Simulation summary

At the DFT (PBEsol) level, the (110) surface of Al₂CoRu in No. 123 (4.1 Å film) shows an E_surf of 2.58 J/m².

At the DFT-LDA level, substitutional C on the N site (C_N) (next to 1 Al and 3 Ga) in ordered Ga₀.₅Al₀.₅N in No. 156 (1 in 18) (remark: doubtful: the moment doesn't fit the electron count, so bands are partly filled on this k-mesh) shows a net spin magnetization integrated over the cell of 0.788 Bohr magnetons and a maximum spin magnetic moment on a single atom of 0.315 Bohr magnetons.

According to revPBE, the (100) surface of O₅TiW in No. 31 (9.5 Å film) has a theoretical minimum vertical band gap of 1.611 eV.

At the HSE06 hybrid DFT level, a neutral S-on-Se antisite (S_Se) in a sheet of SSeW (36-atom cell) (remark: doubtful) shows an E_vac − E_CBM of 3.34 eV.

At the rSCAN level, the (110) surface of zinc-blende GaAs in F-43m (16.3 Å film) shows a theoretical bandgap of 1.04 eV. Experimentally, bulk GaAs (cubic, F-43m) has a band gap of 1.4 eV (298 K).

According to r2SCAN meta-GGA, a sheet of niobium diselenide (NbSe₂) in No. 194 (2 layers) has an electron work function of 5.69 eV. In the lab, NbSe2 (P63/mmc) shows a work function of 5.9 eV.

At the DFT (PBE) level, the (010) surface of Ge₂TaTi in No. 38 (6.0 Å film) shows a near-Fermi-level density of states (DOS, window half-width ≈ 0.2 eV) of 0.882 states/eV per atom.

At the revPBE level, Ge2Si in Imma shows a theoretical minimum vertical band gap of 0.453 eV.

At the HSEsol level, the (101̄1) surface of As₃P in No. 166 (16.2 Å film) shows a theoretical bandgap of 0.00 eV.

According to r2SCAN meta-GGA, CuF₈Na₄Pd in No. 2 (remark: doubtful) has a hole effective mass (harmonic mean over directions) of 2.768 m₀.

According to r2SCAN meta-GGA, CaGaGeH in No. 156 has a cell parameter a of 4.114 angstrom and a c-axis length of 4.774 angstrom. Experiment gives CaGaGeH (P3m1) a = 4.151, c = 4.8 Å (diffraction).

According to DFT (PBE), the (110) surface of α′-CoFe (16.1 Å film) has an E_surf of 2.29 J/m².

According to SevenNet-0 (machine-learned potential), NaLiTaNbO6 in R3 has a heat of formation of -2.58 eV per atom.

At the r²SCAN+D3(BJ) level, ordered Hf₀.₅Ti₀.₅S₂ in No. 156 shows a theoretical max. energy gap near EF of 0.638 eV and a theoretical HOMO-LUMO energy gap ΔEHL of 0.638 eV.

According to DFT (PBEsol), a neutral vacancy on the Se sublattice (V_Se) in Cd₃SSeTe in No. 156 (24-atom cell, from the pure elements) has an E_form of 2.78 eV.

At the PBE0@PBE level, GeI₃Na in No. 11 shows a theoretical minimum vertical band gap of 3.279 eV.